First-principles data

MgSc2HfS6 (R3) | r2SCAN meta-GGA | high-frequency dielectric constant: 7.09 | vibrational part of the static dielectric constant: 13.8 | optical refractive index: 2.66 | birefringence: 0.026 | sub-bandgap reflectance: 0.206 | optical polarizability: 33.6 Å³ per formula unit
K3AuO (Pm-3m) | HSE06 hybrid DFT | high-frequency dielectric constant: 3.67 | optical refractive index: 1.92 | birefringence: 0.000 | sub-bandgap reflectance: 0.099 | optical polarizability: 15.6 Å³ per formula unit
Ge(TeO₃)₂ (P2₁/c) | r2SCAN meta-GGA | high-frequency dielectric constant: 3.66 | vibrational part of the static dielectric constant: 4.63 | optical refractive index: 1.91 | birefringence: 0.100 | sub-bandgap reflectance: 0.098 | optical polarizability: 15.5 Å³ per formula unit
AsSeS (P2₁) | HSE06 hybrid DFT | high-frequency dielectric constant: 6.17 | optical refractive index: 2.48 | birefringence: 0.171 | sub-bandgap reflectance: 0.182 | optical polarizability: 12.1 Å³ per formula unit
InSbTe3 (R3m) | r²SCAN and r²SCAN+rVV10 | high-frequency dielectric constant: 23.9 | vibrational part of the static dielectric constant: 47.7 | optical refractive index: 4.88 | birefringence: 0.686 | sub-bandgap reflectance: 0.436 | optical polarizability: 33.9 Å³ per formula unit
SrZn₂P₂ (P3̄m1) | r2SCAN meta-GGA | high-frequency dielectric constant: 9.52 | vibrational part of the static dielectric constant: 7.41 | optical refractive index: 3.09 | birefringence: 0.097 | sub-bandgap reflectance: 0.261 | optical polarizability: 18.1 Å³ per formula unit
Na₆OSe₂ (P3̄m1) | r2SCAN meta-GGA (remark: has imaginary modes) | high-frequency dielectric constant: 3.86 | optical refractive index: 1.96 | birefringence: 0.025 | sub-bandgap reflectance: 0.106 | optical polarizability: 20.9 Å³ per formula unit | frequency of the highest polar LO mode: 439 cm-1
BaLa₂MgO₅ (Immm) | HSE06 hybrid DFT | high-frequency dielectric constant: 3.97 | optical refractive index: 1.99 | birefringence: 0.004 | sub-bandgap reflectance: 0.110 | optical polarizability: 16.6 Å³ per formula unit
FeSe2 (Pa-3) | r2SCAN meta-GGA | high-frequency dielectric constant: 17.6 | vibrational part of the static dielectric constant: 4.29 | optical refractive index: 4.19 | birefringence: 0.000 | sub-bandgap reflectance: 0.378 | optical polarizability: 9.71 Å³ per formula unit
CuGaSnS₄ (I4̄) | r2SCAN meta-GGA | high-frequency dielectric constant: 7.21 | vibrational part of the static dielectric constant: 2.74 | optical refractive index: 2.68 | birefringence: 0.079 | sub-bandgap reflectance: 0.209 | optical polarizability: 24.8 Å³ per formula unit
K₃Na₄Si₃(BF₄)F₁₈ (Imm2) | r2SCAN meta-GGA (remark: has imaginary modes) | high-frequency dielectric constant: 1.82 | optical refractive index: 1.35 | birefringence: 0.003 | sub-bandgap reflectance: 0.022 | optical polarizability: 21.9 Å³ per formula unit | frequency of the highest polar LO mode: 1124 cm-1
Ba₄In₂Te₂S₅ (P4/mbm) | HSE06 hybrid DFT | high-frequency dielectric constant: 5.68 | optical refractive index: 2.38 | birefringence: 0.102 | sub-bandgap reflectance: 0.167 | optical polarizability: 56.2 Å³ per formula unit
YMn3(BO3)4 (R3) | r²SCAN+U and HSE06 | high-frequency dielectric constant: 3.99 | vibrational part of the static dielectric constant: 6.13 | optical refractive index: 2.00 | birefringence: 0.097 | sub-bandgap reflectance: 0.111 | optical polarizability: 23.6 Å³ per formula unit
Y4Si2O7S3 (I41/amd) | r2SCAN meta-GGA (remark: has imaginary modes) | high-frequency dielectric constant: 4.74 | optical refractive index: 2.18 | birefringence: 0.003 | sub-bandgap reflectance: 0.137 | optical polarizability: 30.8 Å³ per formula unit | frequency of the highest polar LO mode: 1061 cm-1
BaAl₂Se₂S₂ (Cccm) | HSE06 hybrid DFT | high-frequency dielectric constant: 4.39 | optical refractive index: 2.10 | birefringence: 0.140 | sub-bandgap reflectance: 0.125 | optical polarizability: 24.0 Å³ per formula unit
Gd₁₁Y₅O₂₄ (C2) | HSE06 hybrid DFT | high-frequency dielectric constant: 3.68 | optical refractive index: 1.92 | birefringence: 0.001 | sub-bandgap reflectance: 0.099 | optical polarizability: 69.8 Å³ per formula unit
Ba₇Zr(BO₃)₆ (R3̄) | HSE06 hybrid DFT | high-frequency dielectric constant: 3.02 | optical refractive index: 1.74 | birefringence: 0.014 | sub-bandgap reflectance: 0.073 | optical polarizability: 46.5 Å³ per formula unit
Li3IrH6 (Pnma) | r2SCAN meta-GGA (remark: has imaginary modes) | high-frequency dielectric constant: 3.74 | optical refractive index: 1.93 | birefringence: 0.069 | sub-bandgap reflectance: 0.101 | optical polarizability: 9.72 Å³ per formula unit | frequency of the highest polar LO mode: 2234 cm-1
Ta₂VO₆ (P4₂/mnm) | HSE06 hybrid DFT | high-frequency dielectric constant: 5.55 | optical refractive index: 2.36 | birefringence: 0.227 | sub-bandgap reflectance: 0.163 | optical polarizability: 15.0 Å³ per formula unit
InSb3Se6 (P21/m) | r²SCAN and r²SCAN+rVV10 | high-frequency dielectric constant: 12.7 | vibrational part of the static dielectric constant: 22.5 | optical refractive index: 3.56 | birefringence: 0.646 | sub-bandgap reflectance: 0.315 | optical polarizability: 52.3 Å³ per formula unit
Sr₃SnS₄ (Pmm2) | HSE06 hybrid DFT | high-frequency dielectric constant: 6.31 | optical refractive index: 2.51 | birefringence: 0.321 | sub-bandgap reflectance: 0.185 | optical polarizability: 32.6 Å³ per formula unit
SrMn₂CrF₈ (Cmmm) | r²SCAN+U and HSE06 | high-frequency dielectric constant: 2.19 | vibrational part of the static dielectric constant: 5.78 | optical refractive index: 1.48 | birefringence: 0.039 | sub-bandgap reflectance: 0.037 | optical polarizability: 11.9 Å³ per formula unit
Ba₂CuF₆ (I4/mmm) | r²SCAN and HSE06 | high-frequency dielectric constant: 2.50 | vibrational part of the static dielectric constant: 11.9 | optical refractive index: 1.58 | birefringence: 0.003 | sub-bandgap reflectance: 0.051 | optical polarizability: 10.7 Å³ per formula unit
Ag₂MgScF₇ (Imm2) | HSE06 hybrid DFT | high-frequency dielectric constant: 2.34 | optical refractive index: 1.53 | birefringence: 0.017 | sub-bandgap reflectance: 0.044 | optical polarizability: 11.2 Å³ per formula unit
LiAg₃Ru₂O₆ (C2/m) | PBEsol+U | high-frequency dielectric constant: 10.1 | vibrational part of the static dielectric constant: 3.75 | optical refractive index: 3.18 | birefringence: 0.095 | sub-bandgap reflectance: 0.272 | optical polarizability: 26.2 Å³ per formula unit
In₅As₃S₃ (Pmm2) | r²SCAN and r²SCAN+rVV10 | high-frequency dielectric constant: 8.14 | vibrational part of the static dielectric constant: 4.52 | optical refractive index: 2.85 | birefringence: 0.186 | sub-bandgap reflectance: 0.231 | optical polarizability: 51.7 Å³ per formula unit
InTiF₆ (P1̄) | r²SCAN+U and HSE06 | high-frequency dielectric constant: 2.22 | vibrational part of the static dielectric constant: 4.11 | optical refractive index: 1.49 | birefringence: 0.018 | sub-bandgap reflectance: 0.039 | optical polarizability: 7.82 Å³ per formula unit
Rb₂Ni₃S₄ (Fmmm) | r2SCAN meta-GGA | high-frequency dielectric constant: 6.18 | vibrational part of the static dielectric constant: 2.62 | optical refractive index: 2.49 | birefringence: 0.661 | sub-bandgap reflectance: 0.182 | optical polarizability: 30.4 Å³ per formula unit
bismuth iron oxide (P4mm) | HSE06 hybrid DFT | high-frequency dielectric constant: 5.82 | optical refractive index: 2.41 | birefringence: 0.080 | sub-bandgap reflectance: 0.171 | optical polarizability: 9.76 Å³ per formula unit [experimental value: BiFeO3 (R3c): refractive index = 3.22 (at 600 nm, 298 K, polycrystalline film, graded-index model, spectroscopic ellipsometry); BiFeO3 (R3c): size of the birefringence = 0.34 (at 550 nm, optically negative, 297 K, retardation measured on an oblique cut)]
CsBi₂Br₇ (P1̄) | HSE06 hybrid DFT | high-frequency dielectric constant: 4.22 | optical refractive index: 2.06 | birefringence: 0.071 | sub-bandgap reflectance: 0.119 | optical polarizability: 44.3 Å³ per formula unit
Cs₃NpO₄(OH)₂·3H₂O (C2/c) | r2SCAN meta-GGA | high-frequency dielectric constant: 2.73 | vibrational part of the static dielectric constant: 4.61 | optical refractive index: 1.65 | birefringence: 0.073 | sub-bandgap reflectance: 0.060 | optical polarizability: 25.3 Å³ per formula unit
Ba₂Y(CO₃)₂F₃ (Pbcn) | r2SCAN meta-GGA | high-frequency dielectric constant: 2.73 | vibrational part of the static dielectric constant: 5.96 | optical refractive index: 1.65 | birefringence: 0.043 | sub-bandgap reflectance: 0.061 | optical polarizability: 17.0 Å³ per formula unit